First-principles data

SrO in P63/mmc was studied in DFT (r2SCAN), where its gap slope with pressure equals 7.9 meV/GPa, its theoretical gap slope with log volume equals -0.70 eV, its theoretical least direct gap slope with log volume equals -6.07 eV and its hydrostatic bulk modulus equals 89.7 GPa. Experimentally, SrO (NaCl type, Fm-3m) has a bulk modulus of 91 GPa (mean cation polyhedral modulus, equals crystal's by symmetry). Within r2SCAN+rVV10, monoclinic AgP2S6V in P2/c is found to have a gap slope with pressure of -72.2 meV/GPa, a theoretical gap slope with log volume of 1.86 eV, a theoretical least direct gap slope with log volume of 1.53 eV, a log moment slope with log volume of 0.31 and a hydrostatic bulk modulus of 25.7 GPa. bromapatite (BrCa5O12P3) was studied in DFT (r2SCAN), where its gap slope with pressure equals 98.6 meV/GPa, its theoretical gap slope with log volume equals -7.40 eV, its theoretical least direct gap slope with log volume equals -7.38 eV and its hydrostatic bulk modulus equals 75.0 GPa. K3Ta(O2)4 in I-42m was studied in DFT (r2SCAN), where its gap slope with pressure equals 55.6 meV/GPa, its theoretical gap slope with log volume equals -2.04 eV, its theoretical least direct gap slope with log volume equals -2.36 eV and its hydrostatic bulk modulus equals 36.7 GPa. Within DFT (r2SCAN), winstanleyite (O8Te3Ti) is found to have a gap slope with pressure of -7.7 meV/GPa, a theoretical gap slope with log volume of 0.30 eV, a theoretical least direct gap slope with log volume of 0.36 eV and a hydrostatic bulk modulus of 38.9 GPa. Within DFT (r2SCAN), triclinic BaCuF8Pd2 in P-1 is found to have a gap slope with pressure of 13.7 meV/GPa, a theoretical gap slope with log volume of -0.57 eV, a theoretical least direct gap slope with log volume of -0.48 eV, a log moment slope with log volume of 0.26 and a hydrostatic bulk modulus of 41.4 GPa. Within r2SCAN+rVV10, monoclinic Cs2HgI4 in P2_1/m is found to have a gap slope with pressure of -198 meV/GPa, a theoretical gap slope with log volume of 2.08 eV, a theoretical least direct gap slope with log volume of 2.08 eV and a hydrostatic bulk modulus of 10.5 GPa. trigonal GaInIrO6 in P-31c was studied in DFT (r2SCAN), where its gap slope with pressure equals -4.6 meV/GPa, its theoretical gap slope with log volume equals 0.78 eV, its theoretical least direct gap slope with log volume equals 0.83 eV, its log moment slope with log volume equals 0.27 and its hydrostatic bulk modulus equals 170 GPa. Within DFT (r2SCAN), trigonal Al2O3 in P-31c is found to have a gap slope with pressure of 52.7 meV/GPa, a theoretical gap slope with log volume of -10.9 eV, a theoretical least direct gap slope with log volume of -10.9 eV and a hydrostatic bulk modulus of 206 GPa. Experimentally, Al2O3 (corundum, R-3c) has a bulk modulus of 254 GPa (polycrystal, 298 K). Within DFT (r2SCAN), glaserite-type NaO8Rb3Ru2 is found to have a gap slope with pressure of -9.3 meV/GPa, a theoretical gap slope with log volume of 0.27 eV, a theoretical least direct gap slope with log volume of 0.29 eV, a log moment slope with log volume of 0.05 and a hydrostatic bulk modulus of 29.4 GPa. CuTiPS5 in P-1 was studied in r2SCAN+rVV10, where its gap slope with pressure equals -18.2 meV/GPa, its theoretical gap slope with log volume equals 0.40 eV, its theoretical least direct gap slope with log volume equals 0.04 eV and its hydrostatic bulk modulus equals 21.9 GPa. Within r2SCAN+rVV10, rhombohedral NdTe2Tl in R-3m (remark: 4f levels left out) is found to have a gap slope with pressure of -157 meV/GPa, a theoretical gap slope with log volume of 5.36 eV, a theoretical least direct gap slope with log volume of 3.55 eV and a hydrostatic bulk modulus of 34.1 GPa. Within DFT (r2SCAN), triclinic Ca2P2O7·2H2O is found to have a gap slope with pressure of 74.8 meV/GPa, a theoretical gap slope with log volume of -3.64 eV, a theoretical least direct gap slope with log volume of -4.45 eV and a hydrostatic bulk modulus of 48.6 GPa. rhombohedral GdOSi in R-3m was studied in DFT (r2SCAN), where its gap slope with pressure equals -11.2 meV/GPa, its theoretical gap slope with log volume equals 1.21 eV, its theoretical least direct gap slope with log volume equals -1.19 eV, its log moment slope with log volume equals 0.01 and its hydrostatic bulk modulus equals 108 GPa. Within DFT (r2SCAN), tetragonal Au2O4Zn in I4_1/a is found to have a gap slope with pressure of 11.2 meV/GPa, a theoretical gap slope with log volume of -1.27 eV, a theoretical least direct gap slope with log volume of -1.27 eV and a hydrostatic bulk modulus of 113 GPa. Within r2SCAN+rVV10, triclinic C22H12MnO8 in P-1 is found to have a gap slope with pressure of -195 meV/GPa, a theoretical gap slope with log volume of 4.43 eV, a theoretical least direct gap slope with log volume of 4.31 eV, a log moment slope with log volume of 0.00 and a hydrostatic bulk modulus of 22.8 GPa. Within DFT (r2SCAN), MgCo2S4 in Fd-3m is found to have a gap slope with pressure of -10.6 meV/GPa, a theoretical gap slope with log volume of 1.14 eV, a theoretical least direct gap slope with log volume of 0.68 eV and a hydrostatic bulk modulus of 107 GPa. monoclinic Br5K2Sb in C2 was studied in r2SCAN+rVV10, where its gap slope with pressure equals -346 meV/GPa, its theoretical gap slope with log volume equals 2.69 eV, its theoretical least direct gap slope with log volume equals 2.64 eV and its hydrostatic bulk modulus equals 7.8 GPa. Within r2SCAN+U, rhombohedral Bi2CoO6Ti in R3 is found to have a gap slope with pressure of -44.7 meV/GPa, a theoretical gap slope with log volume of 4.32 eV, a theoretical least direct gap slope with log volume of 2.01 eV, a log moment slope with log volume of 0.02 and a hydrostatic bulk modulus of 96.7 GPa. monoclinic Ba6F26Zn7 in C2/m was studied in DFT (r2SCAN), where its gap slope with pressure equals 46.3 meV/GPa, its theoretical gap slope with log volume equals -3.21 eV, its theoretical least direct gap slope with log volume equals -3.10 eV and its hydrostatic bulk modulus equals 69.3 GPa. Within r2SCAN+rVV10, rhombohedral S2Zr in R-3m is found to have a gap slope with pressure of -181 meV/GPa, a theoretical gap slope with log volume of 4.94 eV, a theoretical least direct gap slope with log volume of 3.75 eV and a hydrostatic bulk modulus of 27.3 GPa. In experiments on S2Zr (P-3m1), the bulk modulus is 32.7 GPa (powder, synchrotron XRD without pressure medium). Within DFT (r2SCAN), CaIn2O4 in Cmcm is found to have a gap slope with pressure of 34.3 meV/GPa, a theoretical gap slope with log volume of -5.28 eV, a theoretical least direct gap slope with log volume of -5.80 eV and a hydrostatic bulk modulus of 154 GPa. Within r2SCAN+U, triclinic KMnCl3·2H2O in P-1 is found to have a gap slope with pressure of 103 meV/GPa, a theoretical gap slope with log volume of -1.95 eV, a theoretical least direct gap slope with log volume of -1.86 eV, a log moment slope with log volume of 0.00 and a hydrostatic bulk modulus of 18.9 GPa. Within DFT (r2SCAN), cubic AuHoSn in F-43m (remark: 4f levels left out) is found to have a gap slope with pressure of 8.3 meV/GPa, a theoretical gap slope with log volume of -0.77 eV, a theoretical least direct gap slope with log volume of -8.26 eV and a hydrostatic bulk modulus of 92.7 GPa.